As measured, TiN (Fm-3m) has a volume of 9.51 Å³/atom (diffraction).
Task: estimate the r²SCAN result for rock-salt TiN (space group Fm-3m).
Answer: volume 9.5 Å³ per atom

Experimentally, unstrained HfN (Fm-3m) has a volume of 11.53 Å³/atom (diffraction).
Q: What does GGA-PBEsol give for δ-HfN ((110) biaxial strain, ε = +1.2%)?
A: The volume is 11.6 Å³ per atom.

When CuAlSe2 (I-42d) is measured, the volume is 21.54 Å³/atom (diffraction).
Q: What does LDA give for chalcopyrite CuAlSe₂ (space group I4̄2d, no. 122)?
A: The volume is 20.7 Å³ per atom.

As measured, NbGa3 (I4/mmm) has a volume of 15.65 Å³/atom (293 K, diffraction).
Q: What does GGA-PBEsol give for TiAl3-type NbGa₃?
A: The volume is 15.4 Å³ per atom.